- cubic ZrBaO<sub>3</sub> (Pm-3m), (111) plane strained biaxially by -2%: DFT (PBE) atomic volume 14.7 Å³/atom; vs experimental value: unstrained ZrBaO3 (Pm-3m): volume 14.73 Å³/atom (diffraction)
- CdMgSe<sub>2</sub> (R3m), at 4.5 GPa: DFT (PBEsol) atomic volume 25.1 Å³/atom